1. Pb4AsP3 (R-3): r2SCAN+rVV10 formation energy -0.04 eV/atom
2. Ni₂B (I4/mcm, No. 140): r2SCAN, at 300 K with vibrations equilibrium volume at room temperature (r2SCAN + phonons) 8.64 A^3/atom [experimental value: volume 8.82 Å³/atom (diffraction)]
3. BiMgO₄B (Pnma, No. 62): HSE06 magnetization M 0.00 μ_B/atom
4. Cu₅O₆ (P2/m, No. 10): r2SCAN+U magnetization M 0.00 μ_B/atom
5. NaCl-type BaSe, wavelength: 355, thickness: 2000, diameter: 80, bias: 5, gap: HSE06, bands: semilocal: AMSET (on r2SCAN's bands) electron mobility (μ_e) in the PD 22.1 cm²/(V s), hole mobility in the photodiode 9.5 cm²/(V s)
6. Dy₂Se₃ (Pnma, No. 62): r2SCAN (remark: 4f levels left out) calculated energy band gap 0.69 eV
7. Fe₈K₂CsTe₈ (Immm, No. 71): r2SCAN magnetization M 0.00 μ_B/atom
8. Y₂Ca₂NaAsS₄(001) surface (C2/m, No. 12): r2SCAN+rVV10 surface energy per unit area 0.81 J/m^2
9. Mg₂InO₄H₃ (P2₁/m, No. 11): HSEsol ρ_calc 3.92 g/cm^3, ΔE vs. competing phases 70 meV atom⁻¹
10. α-TiNBr: r2SCAN+rVV10 formation energy -1.64 eV/atom
11. VCsO₃ (Pbcm, No. 57), temperature: 300: Boltzmann equation in r2SCAN average κ_L (r2SCAN, 300 K) 0.93 W/(m K), lowest directional κ_L at room temperature (r2SCAN, phonon BTE) 0.46 W/(m K), ratio of largest to smallest principal lattice thermal conductivity at room temperature from the phonon Boltzmann equation at the r²SCAN level 3.69, r2SCAN Boltzmann-equation mean phonon linewidth relative to frequency at room temperature 8.00 %, proportion of κ_L due to wave-like phonon tunnelling at room temperature (Boltzmann equation, r2SCAN) 22.00 %
12. Ru₃CrB₈ (Pmm2, No. 25): PBEsol ρ_calc 7.12 g/cm^3, ΔE vs. competing phases 22 meV atom⁻¹, Fermi-level density of states 0.26 per eV per atom
13. rutile TiO₂, temperature: 300: Boltzmann equation in r2SCAN r2SCAN Boltzmann-equation mean phonon linewidth relative to frequency at room temperature 19.61 %
14. WP₆F₁₈ (R-3, No. 148): r2SCAN+rVV10 magnetization M 0.00 μ_B/atom
15. Hf₂GeSiTe₂ (P-4m2, No. 115): phonons alone in r2SCAN, at 300 K electron mean free path λ at room temperature (r2SCAN) 17.2 nm
16. InRu₅Sc₄(01-15) surface (R-3m, No. 166): r2SCAN surface energy per unit area 1.83 J/m^2